Simulation summary

In2YBa in P4/mmm, neutral barium vacancy, pure-element reservoirs, 32-atom supercell by DFT-PBEsol -> defect formation energy 1.9 eV
MgCu2SiSe4 in Pmn21, Bi substituting for Si, 1 in 4 by DFT (r2SCAN) -> calculated widest gap near the Fermi level 1.196 eV, calculated gap between filled and empty levels 0.025 eV
RuNbZrC in P-6m2, tungsten substituting for niobium, 1/8 substitution by DFT-PBEsol -> substitution energy 0.7 eV
TaNb5As3P3 in Imm2, neutral Ta vacancy, 48-atom cell by DFT-PBEsol -> density of states within about 0.4 eV of the Fermi level 0.398 states/eV per atom
WCaO4(101) in I41/a, slab thickness = 14.2 Å by PET-OMAD-S (machine-learned potential) -> surface energy 0.6 J/m2
Y3Ca, (0001) surface slab, ~11 Å thick ({0001} of the parent hexagonal lattice) by DFT-PBEsol -> calculated band gap 0.0 eV
Pd2Pt5Mg(100) in I4/mmm, slab thickness = 7.8 Å by BEEF-vdW -> density of states within about 0.2 eV of the Fermi level 1.188 states/eV per atom
InS in Pnnm, manganese substituting for indium, 1/16 substitution by DFT (r2SCAN) -> calculated widest gap near the Fermi level 0.952 eV, calculated gap between filled and empty levels 0.426 eV; vs experiment: undoped InS (Pnnm): band gap 1.9 eV (single crystal, 300 K, optical measurements)
ZnIrScY(110) in F-43m, slab thickness = 7.1 Å by r2SCAN+SOC -> work function 3.5 eV
MgRh4ZnGa2 in P4/mmm, neutral Ga vacancy (site 2 of 2), 32-atom cell, from the pure elements by AM05 (remark: doubtful: it includes the strain energy of another functional's geometry) -> defect formation energy 4.6 eV
delafossite CuScO2 in R-3m, titanium substituting for scandium, 1/13 substitution by DFT-PBEsol -> net spin moment of the cell 1 μB, largest spin moment on one atom 0.588 μB
Co6W7 in R-3m by MACE-MPA-0 (machine-learned potential) -> energy of formation 0.0 eV/atom